Calculated properties

crystal & space group & system & functional & volume [Å³/atom] & measured \\
\hline
FeSn & Cmmm, #65 & - & BEEF-vdW & 18.4 & FeSn (P6/mmm): volume 18.15 Å³/atom (diffraction) \\
ScClIBr & C2, #5 & - & vdW-DF3-opt1 & 31.5 & - \\
MgTa2O6 & C2/m, #12 & - & HISS+SOC & 12.2 & MgTa2O6 (P42/mnm): volume 11.38 Å³/atom (diffraction) \\
Ba2LaTaO6 & R-3, #148 & -2% equibiaxial strain in (0001) & PET-OMat-S (machine-learned potential) & 16.3 & - \\
BiPO4 & Cmcm, #63 & external pressure of 8 GPa & PBEsol & 12.4 & BiPO4 (P21/m) at ambient pressure: volume 13.44 Å³/atom (diffraction) \\
NaAu2PSe4 & I222, #23 & external pressure of 1.5 GPa & r2SCAN & 24.6 & - \\
CaPdAg & Imma, #74 & - & optB88-vdW & 20.6 & - \\
Zn2OS & Pmmn, #59 & - & PBEsol & 13.4 & - \\
SrSn2Te3 & P-3m1 & - & PBEsol & 33.0 & - \\
SrTiP2O8 & C2/m, #12 & - & PBEsol & 12.9 & SrTiP2O8 (C2/c): volume 12.90 Å³/atom (293 K, diffraction) \\
M'-GdTaO4 & - & - & r2SCAN & 12.6 & volume 12.61 Å³/atom (diffraction) \\
SbBP2 & P3m1, #156 & - & HSE06 & 19.6 & - \\
ScZr4Zn & Cmmm, #65 & - & PBEsol & 20.9 & - \\
CuGaTe2 & R-3m, #166 & - & r2SCAN+D4 & 22.2 & - \\
Ba3Ta2O8 & R-3m, #166 & - & r2SCAN+D3(BJ)-ATM & 17.3 & - \\
LaHO2 & P2_1/m, #11 & - & r2SCAN+D3(BJ) & 13.3 & - \\
MnFeInGa & Pmmm, #47 & -2% equibiaxial strain in (010) & optB88-vdW & 14.6 & - \\
Cd2SeTe & P3m1 & - & r2SCAN+SOC & 32.0 & - \\
Mg3N2 & P6_3/mmc, #194 & - & PBEsol+D3(BJ) & 12.2 & - \\
CaAuAgSiGe & C222_1, #20 & - & r2SCAN+D3(BJ) & 19.2 & - \\
LuFeNO & P4/mmm, #123 & - & r2SCAN & 11.8 & - \\
chalcopyrite CuBS2 & - & - & PET-OMat-S (machine-learned potential) & 14.2 & - \\
AgIn2SbS2 & I-4m2, #119 & - & r2SCAN & 28.0 & - \\
ordered HgS0.25Te0.75 & P3m1, #156 & - & vdW-DF2 & 38.2 & - \\
TiNbGe & Pmm2, #25 & - & SevenNet-0 (machine-learned potential) & 17.0 & - \\
BaSi2 & P6/mmm & -1% uniaxial strain along [11-20] & revTPSS & 24.4 & unstrained BaSi2 (P6/mmm): volume 26.87 Å³/atom (diffraction) \\
KCdCl2Br & P4/mmm, #123 & - & HSE06 & 30.0 & - \\
YLaSi2 & Amm2, #38 & - & BLYP & 25.0 & - \\
InGaAl2Sb3As & Cm, #8 & - & r2SCAN & 23.5 & - \\
GePtO4 & P2/m & - & r2SCAN-L & 10.3 & - \\
Ca2Mg2AsS2Cl & Imm2, #44 & - & WC & 21.6 & - \\
TiCrC2 & R3m, #160 & - & HSE06 & 9.0 & - \\